Computed values

WC gives cubic In1 Mo1 Nb6 (space group No. 200) (remark: doubtful) an electronic density of states near the Fermi level (within about 0.2 eV) of 0.767 states/eV per atom.
RPA@r²SCAN gives Ta2Ga (space group I4/mmm) a ΔH_f of -0.17 eV/atom.
HISS gives tetragonal Al2 Li1 Sc3 (space group No. 123) (remark: without LO-TO splitting) a highest-frequency Γ mode without LO–TO splitting of 358 cm^-1.
PBEsol predicts that tetragonal Cu1 Pt4 (space group No. 87) (remark: without LO-TO splitting) has a highest-frequency Γ mode without LO–TO splitting of 188 cm^-1.
PBEsol predicts that monoclinic In2 Te1 (space group No. 12) (-1.5% equibiaxial strain in (001)) has a volume of 28.9 Å³ per atom.
PET-OMat-S (machine-learned potential) predicts that trigonal ordered Mg0.5Cd0.25Zn0.25Te (space group No. 156) (remark: without LO-TO splitting) has a highest-frequency Γ mode without LO–TO splitting of 270 cm^-1.
r²SCAN+SOC gives monoclinic Bi2 Ni1 Pd8 Pt1 (space group No. 12) a volume of 16.1 Å³ per atom.
PBEsol predicts that Ti3O (space group R-3c) has a volume of 13.3 Å³ per atom. Measurements on Ti3O (P-31c) find a volume of 13.72 Å³/atom (diffraction).